Ga2Ir2MgY (P-3m1) was studied in WC, where its average DOS within approximately ±0.2 eV of the Fermi level equals 0.299 states/eV per atom.
Within rigid-ion Morse (force field), Mg2Zn3O5 (I4/mmm) (+2% biaxial strain in the (001) plane) is found to have a V/N of 9 Å³/atom.
Within PET-OMat-S+D3(BJ) (machine-learned potential), Cd3STe3Zn (R3m) (under biaxial strain of +3% in the (11-20) plane, other dimensions fixed) is found to have a strain-induced change in total energy of 16.56 meV per atom and a mean biaxial stress (tension positive) of 2.711 GPa.
Within LDA, Al2CuSe4 (I-42m) is found to have an average DOS within approximately ±0.2 eV of the Fermi level of 0.512 states/eV per atom.
Within PBEsol, AlNbPt2 (P4/mmm) is found to have an average DOS within approximately ±0.2 eV of the Fermi level of 0.653 states/eV per atom and an average electron speed at the Fermi level of 4.146 10⁵ m/s.
Fe2MnNZn (P4/mmm) was studied in r2SCAN, where its V/N equals 11 Å³/atom.
CaO2Zn (P4/mmm) was studied in LDA, where its V/N equals 11 Å³/atom.
Cu5Ge (R32) (+0.8% biaxial strain in the (0001) plane) was studied in r2SCAN+D3(BJ)-ATM, where its V/N equals 12 Å³/atom.
Within HSE06, AgAl (P213) is found to have a V/N of 17 Å³/atom. When AgAl (R-3m) is measured, the volume is 17.18 Å³/atom (diffraction).
Within PBEsol, FePd2RuTi8 (I4/mmm) is found to have a bulk modulus K of 164 GPa.
Within rev-vdW-DF2, AsCu (P-3m1) (remark: doubtful: it includes the strain energy of another functional's geometry) is found to have a formation enthalpy of 0.1 eV atom⁻¹.
Within HSE06, Ag5Al4In2LiSe12 (I-4) is found to have a formation enthalpy of -0.8 eV atom⁻¹.
Within PBEsol, ZrTiPSe2 (P2/m) is found to have an average DOS within approximately ±0.4 eV of the Fermi level of 0.397 states/eV per atom.
Within PBEsol, Lu3N2 (P-3m1) is found to have a c-axis resistivity–mean free path product of 99.82 10⁻¹⁶ Ω m².
F6InLa (Fm-3m) (under biaxial strain of +2% in the (001) plane, other dimensions fixed) was studied in r2SCAN, where its strain-induced change in total energy equals 10.40 meV per atom and its mean biaxial stress (tension positive) equals 3.680 GPa.
Within HSE06, Ba5RaAs3I3 (Cm) is found to have a mean interatomic distance between radium and its 3 nearest neighbouring atoms of 3.340 angstrom and a mean interatomic distance between barium and its 3 nearest neighbouring atoms of 3.268 angstrom.
AsTe3Y4 (Cmmm) was studied in HSE03, where its average DOS within approximately ±0.2 eV of the Fermi level equals 0.381 states/eV per atom.
GaIr2SiSr2 (P4mm) was studied in r2SCAN, where its V/N equals 23 Å³/atom.
Within rVV10, Br6Ge2Sr (C2/m) is found to have a V/N of 32 Å³/atom.
HgMgO2 (R-3m) was studied in r2SCAN, where its hole eff. mass (directional harmonic avg.) equals 1.345 m₀.
Al2Ga2N3Sb (P3m1) (under 5 GPa pressure) was studied in r2SCAN, where its V/N equals 14 Å³/atom.
Within WC, YAl3O6 (R3) (+0.75% uniaxial strain along [0001]) is found to have a V/N of 10 Å³/atom.
Within r2SCAN, Pb3S2Se2Sn (Cmmm) (remark: without LO-TO splitting) is found to have a top zone-centre optical mode of 216 cm⁻¹.
Within HISS, CoFeNi2 (P4/mmm) (remark: doubtful: it relaxed to a cell whose proportions differ from the given one's by over 8%) is found to have a V/N of 11 Å³/atom.
BiHgI3Zn2 (Pm) was studied in r2SCAN (remark: without LO-TO splitting), where its top zone-centre optical mode equals 205 cm⁻¹.
Within LDA, Na2LaBiS4 (P2/m) is found to have a formation enthalpy of -1.4 eV atom⁻¹.
Within PET-MAD-S 1.6 (machine-learned potential), Li2Zn3 (P-3m1) is found to have a formation enthalpy of 0.0 eV atom⁻¹.
Within PET-OMAD-S+D3(BJ) (machine-learned potential), GeSe4Sn (C2/m) (under biaxial strain of +1.5% in the (100) plane, other dimensions fixed) (remark: doubtful: it relaxed to a cell whose proportions differ from the given one's by over 8%) is found to have a min. optical phonon freq. at Γ (imag. as negative) of 62.83 cm⁻¹.
Within PBEsol, MgN4Th2Zn (Pmm2) is found to have a formation enthalpy of -1.1 eV atom⁻¹.
Within PET-OMat-S (machine-learned potential), MnSnBr6 (R-3) is found to have a Γ-point frequency of the computational cell's topmost phonon branch of 186.1 cm⁻¹.
Within r2SCAN, MoTi3 (Immm) is found to have an electron-phonon coupling strength λ of 0.944 and an electronic MFP λe (T = 300 K) of 2.015 nm.
As2NaTa (I-42d) was studied in r2SCAN, where its electron band mass equals 0.81 m₀.